C$_{10}$H$_8$ClN$_3$ in P-1; rVV10; mean atomic volume 10.1 Å3/atom [experiment: volume 10.36 Å³/atom (100 K, diffraction)]
ordered HfNBr$_{0.5}$I$_{0.5}$ in Pmm2; HSE06+D3(BJ); mean atomic volume 21.4 Å3/atom
AgCd$_2$GaS$_4$ in I-42m; r²SCAN; mean atomic volume 23.5 Å3/atom [experiment: AgCd2GaS4 (Pmn21): volume 23.30 Å³/atom (293 K, diffraction)]
ordered In$_{0.25}$Al$_{0.75}$P$_{0.75}$Sb$_{0.25}$ in Pmm2, -1% strain applied along the [001] axis; rev-vdW-DF2; mean atomic volume 24.1 Å3/atom
ordered Sr$_{0.5}$Ca$_{0.5}$HfO$_3$ in P4/mmm; r²SCAN; mean atomic volume 13.7 Å3/atom
Sn2S3Se in C2/m, +2% biaxial strain in the (001) plane; rev-vdW-DF2; mean atomic volume 25.0 Å3/atom
ordered Zn$_{0.25}$Cd$_{0.75}$Se$_{0.25}$Te$_{0.75}$ in R3m; r²SCAN; mean atomic volume 32.0 Å3/atom
Nb$_2$Ta$_4$Mo$_3$ in P-3m1; r²SCAN; mean atomic volume 17.1 Å3/atom
beta-Cr$_2$N, under an applied pressure of 12 GPa; PBEsol; mean atomic volume 9.0 Å3/atom [experiment: Cr2N (P-31m) at ambient pressure: volume 9.97 Å³/atom (diffraction)]
Pt$_5$Cu$_2$Al$_7$ in Cmmm, biaxially strained by -0.8% in the (001) plane; r²SCAN; mean atomic volume 13.9 Å3/atom
C$_2$H$_{12}$Ga$_2$N$_2$ in P2$_1$/c; PET-MAD-S 1.6+D3(BJ) (machine-learned potential); mean atomic volume 9.5 Å3/atom
β-WB in Cmcm; PET-OMat-S (machine-learned potential); mean atomic volume 10.5 Å3/atom [experiment: WB (I41/amd): volume 10.27 Å³/atom (diffraction)]
RhSn$_2$ in Fm-3m; vdW-DF-C09; mean atomic volume 21.6 Å3/atom [experiment: RhSn2 (I4/mcm): volume 19.25 Å³/atom (diffraction)]
ordered PbS$_{0.25}$Te$_{0.75}$ in R-3m, biaxially strained by +3% in the (0001) plane; GFN1-xTB (tight binding); mean atomic volume 28.6 Å3/atom
CoAu$_2$In$_2$ in P-3m1; PET-OMat-S (machine-learned potential); mean atomic volume 20.4 Å3/atom
Nb$_2$Ag in P4/nmm; r²SCAN; mean atomic volume 17.8 Å3/atom
Pb$_2$Mg$_5$S$_4$Se$_3$ in R3m; r²SCAN; mean atomic volume 27.1 Å3/atom
C$_4$N$_5$Se$_3$ in P-1; rVV10; mean atomic volume 14.6 Å3/atom
Rh$_5$Al$_3$ in Cmmm; MACE-MPA-0 (machine-learned potential); mean atomic volume 13.9 Å3/atom
Y3PtLi2 in P-3m1; vdW-DF; mean atomic volume 23.2 Å3/atom
L12 Pt$_3$Ag in Pm-3m, +0.75% strain applied along the [111] axis; EAM (force field); mean atomic volume 15.1 Å3/atom [experiment: unstrained Pt3Ag (Pm-3m): volume 14.83 Å³/atom (diffraction)]
Fe5Mn3 in I4/mmm; r²SCAN (remark: doubtful); mean atomic volume 13.0 Å3/atom
Nb$_5$Sn in Cmmm; r²SCAN+SOC; mean atomic volume 18.5 Å3/atom
C$_5$H$_3$At$_2$N in Fmm2; PET-MAD-S 1.6+D3(BJ) (machine-learned potential); mean atomic volume 16.6 Å3/atom